DFT-PBEsol predicts that InAlAc2Te4 in Pm, no. 6 has a calculated E_gap of 0.94 eV. DFT-r2SCAN predicts that Ga2InB2P5 in R3m, no. 160 has a calculated E_gap of 0.37 eV. DFT-HSE06 gives HgZnMg4O6 in C2/m, no. 12 a calculated E_gap of 2.74 eV. DFT-HSE06 gives Ag2ZnSiO4 in Pc (+3% biaxial strain in the (001) plane) a calculated E_gap of 2.20 eV. r²SCAN0 predicts that V2HfSrO8 in P-3m1, no. 164 has a calculated E_gap of 5.91 eV. DFT-HSE06 gives anatase TiO2 in I41/amd a calculated E_gap of 3.62 eV. In the lab, it shows a band gap of 3.29 eV (anatase). DFT-r2SCAN gives RbCsH4N2 in Pm, no. 6 (at the lattice parameters of CsKH4N2) a calculated E_gap of 2.55 eV. PBE0-1/3 predicts that Au2AsPSe8 in P1 has a calculated E_gap of 2.83 eV. PBEsol0 predicts that cadmium(II) oxide (CdO) in P42/mnm, no. 136 has a calculated E_gap of 1.69 eV. Measurements on CdO (Fm-3m) find a band gap of 0.84 eV (100 K, thermoreflectance). DFT-HSE06 predicts that Ga3In2P4Sb in Cm, no. 8 has a calculated E_gap of 1.27 eV. rVV10 gives WSeTe in C2/m (-2% biaxial strain in the (100) plane) a calculated E_gap of 0.00 eV. HSEsol gives Mn4CdMgTe6 in P3m1, no. 156 (at the lattice parameters of MgCdZn4Te6) a calculated E_gap of 1.38 eV. HISS gives Pb3HgS2Se2 in Pmm2, no. 25 (remark: doubtful) a calculated E_gap of 0.27 eV. rVV10 gives GaInSTe in P-3m1, no. 164 a calculated E_gap of 0.00 eV. DFT-HSE06 gives W2CSi in Pmc21 (on the lattice of Ti2CSi) a calculated E_gap of 0.00 eV. LMBJ gives VTlK2Se4 in I-42m, no. 121 a calculated E_gap of 1.75 eV.